- CuGaAl (space group I4mm): RPA@r²SCAN heat of formation 0.0 eV/atom
- HgLiBr3 (space group C2/m, monoclinic), (001) in-plane biaxial strain of +0.5%: HSE06+D3(BJ) theoretical Eg^dir 3.023 eV, total energy per atom referenced to zero strain 0.126 meV/atom, mean in-plane normal stress in the tension-positive convention 0.143 GPa
- GaAlPBi (space group P-4m2): r2SCAN B0 61 GPa
- Y2ZnAl (space group Imm2): LDA N(E) within ~0.2 eV of EF 0.872 states/eV per atom, ⟨vF⟩ 2.758 10⁵ m/s
- Al2Ga3InAs6 (space group Pmm2, orthorhombic): PBEsol B0 68 GPa
- iridium(VI) oxide (space group P6322, hexagonal): r2SCAN unit-cell parameter a 4.719 Å, c lattice constant 4.336 Å, mass density 9.539 g/cm³, mean nearest-neighbour distance 1.902 Å
- GaAuPtMg2 (space group C2/c, monoclinic): rev-vdW-DF2 (remark: doubtful: it includes the strain energy of another functional's geometry) heat of formation -0.6 eV/atom
- TiHf2N3 (space group I4/mmm, tetragonal): HSE06 volume 11 Å3/atom
- ZnBe2Se3 (space group Cc, monoclinic), (001) in-plane biaxial strain of +1.2%: DD-r²SCANH theoretical Eg^dir 4.320 eV
- Dy2AsO2 (space group I4/mmm): r2SCAN N(E) within ~0.2 eV of EF 0.398 states/eV per atom, spin polarisation near the Fermi level -60.73 %, largest local magnetic moment (spin contribution) 4.833 μB
- SnPdMg5 (space group P4/mmm, tetragonal): PBEsol (remark: without LO-TO splitting) maximum zone-center phonon frequency (no LO-TO splitting) 292 cm⁻¹
- Mg4Ca2Te3S3 (space group C2/m, monoclinic): r2SCAN B0 46 GPa
- FrLiCuPo2 (space group I-4m2): r²SCAN+D3(BJ)-ATM+SOC N(E) within ~0.2 eV of EF 0.428 states/eV per atom
- AlInCuLiTe4 (space group I-4, tetragonal), under uniaxial strain of +1% in the [110] direction: PBEsol total energy per atom referenced to zero strain 0.437 meV/atom, stress along the uniaxial loading direction (positive for tension) 0.475 GPa
- ZnCu2SiS2Se2 (space group Fmm2, orthorhombic), -3% biaxial strain parallel to (001), zero out-of-plane strain: PBEsol lowest zone-center optical phonon frequency (negative if imaginary) 61.05 cm⁻¹
- ordered Sc0.75In0.25N (space group Cmmm, orthorhombic), (001) in-plane biaxial strain of +4.5%: PBEsol theoretical Eg^dir 0.474 eV
- HfSiC2 (space group Cm, monoclinic): PET-OMAD-S (machine-learned potential) B0 139 GPa
- VLi3Te4 (space group P-43m, cubic): PET-OMAD-S+D3(BJ) (machine-learned potential) volume 29 Å3/atom
- Ca2AuP (space group R3m): PBEsol B0 42 GPa
- ZnHgMgS3 (space group Pmm2, orthorhombic): r2SCAN electron effective mass m* 0.20 mₑ
- wolframite-type nickel tungsten oxide, (010) in-plane biaxial strain of +1.5%: MACE-MPA-0 (machine-learned potential) (remark: not the ground state) volume 11 Å3/atom; vs experiment: unstrained NiWO4 (P2/c): volume 10.65 Å³/atom (diffraction)
- K4CuP2S8 (space group P-1): PBEsol+SOC magnetization M 0.1 μB per atom
- Sc2LaNS2 (space group P-3m1, trigonal): r2SCAN heat of formation -2.1 eV/atom
- Sr3PBr3 (space group Pm-3m, cubic), using the Ca3PBr3 cell parameters: r2SCAN theoretical Eg^dir 1.418 eV